{"formula": "YCrOSe2", "sg": "C2/m", "xc": "r2SCAN", "V/N [Å³/atom]": 17.6}
{"formula": "SbF3", "sg": "Pm-3m", "xc": "r2SCAN+rVV10", "V/N [Å³/atom]": 21.1, "lab value": "SbF3 (Ama2): volume = 16.76 Å³/atom (diffraction)"}
{"formula": "ordered Hf0.25Ti0.75O2", "sg": "P-4m2", "xc": "HSE06", "V/N [Å³/atom]": 12.0}
{"formula": "Li2CuW2O8", "sg": "P-1", "xc": "r2SCAN", "V/N [Å³/atom]": 10.7, "lab value": "volume = 10.64 Å³/atom (diffraction)"}
{"formula": "CsInBr3", "sg": "P2_1/c", "xc": "r2SCAN+rVV10", "V/N [Å³/atom]": 40.5}
{"formula": "KMoCl4", "sg": "R3", "xc": "r2SCAN", "V/N [Å³/atom]": 28.7}
{"formula": "Cs3AgSn4", "sg": "Ama2", "xc": "PBE", "V/N [Å³/atom]": 47.6}
{"formula": "Tl2GeS3", "sg": "P-1", "xc": "HSEsol", "V/N [Å³/atom]": 26.5}
{"formula": "Ba(IO3)2", "sg": "P-3", "xc": "r2SCAN+rVV10", "V/N [Å³/atom]": 17.7}
{"formula": "PdPtAg2", "sg": "R-3m", "xc": "r2SCAN+rVV10", "V/N [Å³/atom]": 15.7}
{"formula": "Ba2MnNbO6", "sg": "I4/mmm", "xc": "r2SCAN+U+rVV10", "V/N [Å³/atom]": 13.3}
{"formula": "BaCN2", "sg": "R-3m", "xc": "PBE", "V/N [Å³/atom]": 20.7}
{"formula": "CdNpF6", "sg": "P21/m", "xc": "r2SCAN", "V/N [Å³/atom]": 12.5}
{"formula": "Hg3Te2I2", "sg": "Pmmn", "case": "without spin polarization", "xc": "r2SCAN+rVV10", "V/N [Å³/atom]": 36.0, "lab value": "Hg3Te2I2 (C2/c): volume = 34.77 Å³/atom (diffraction)"}
{"formula": "Cu2HgHfTe4", "sg": "P-42m", "xc": "HSEsol", "V/N [Å³/atom]": 28.9}
{"formula": "K3ScBi2", "sg": "Ibam", "xc": "r2SCAN+rVV10", "V/N [Å³/atom]": 40.9}
{"formula": "Li4P4O8N4H4·4H2O", "sg": "P-1", "xc": "r2SCAN", "V/N [Å³/atom]": 9.5}
{"formula": "Ba2Bi2MnO6", "sg": "Imm2", "xc": "r2SCAN", "V/N [Å³/atom]": 17.4}
{"formula": "Sr2Ru3O10", "sg": "C2/m", "xc": "r2SCAN", "V/N [Å³/atom]": 13.3}
{"formula": "CsFe4As3P", "sg": "Amm2", "xc": "r2SCAN", "V/N [Å³/atom]": 26.5}
{"formula": "Mn4TaS8", "sg": "R-3m", "xc": "PBEsol", "V/N [Å³/atom]": 17.4}
{"formula": "Ag5Hg2Cl9", "sg": "C2/m", "xc": "r2SCAN", "V/N [Å³/atom]": 24.1}
{"formula": "LiNbO3-type MgTiO3", "sg": "R3c", "xc": "r2SCANh", "V/N [Å³/atom]": 10.1, "lab value": "MgTiO3 (R-3): volume = 10.25 Å³/atom (diffraction)"}
{"formula": "ZrCu4P3", "sg": "R-3m", "xc": "r2SCAN", "V/N [Å³/atom]": 14.7}
{"formula": "ScZnAl", "sg": "Cmcm", "xc": "r2SCAN", "V/N [Å³/atom]": 17.2}
{"formula": "Ag2PdCl4", "sg": "P2_1/c", "xc": "r2SCAN+rVV10", "V/N [Å³/atom]": 21.6, "lab value": "Ag2PdCl4 (Cmce): volume = 23.43 Å³/atom (diffraction)"}
{"formula": "Pa2CuGa6", "sg": "Fm-3m", "xc": "r2SCAN", "V/N [Å³/atom]": 18.4}
{"formula": "Y2PtAuBi2", "sg": "P-4m2", "case": "without spin polarization", "xc": "r2SCAN", "V/N [Å³/atom]": 26.2}
{"formula": "MgIr2Pt2Zn3", "sg": "P4/mmm", "xc": "r2SCAN", "V/N [Å³/atom]": 14.1}
{"formula": "PdZrF6", "sg": "R-3", "xc": "r2SCAN", "V/N [Å³/atom]": 15.4}
{"formula": "Ra3BiMnF5", "sg": "P4/nmm", "xc": "r2SCAN+U", "V/N [Å³/atom]": 24.1}
{"formula": "ordered Cs0.5Na0.5O", "sg": "P6_3/mmc", "xc": "r2SCAN", "V/N [Å³/atom]": 18.6}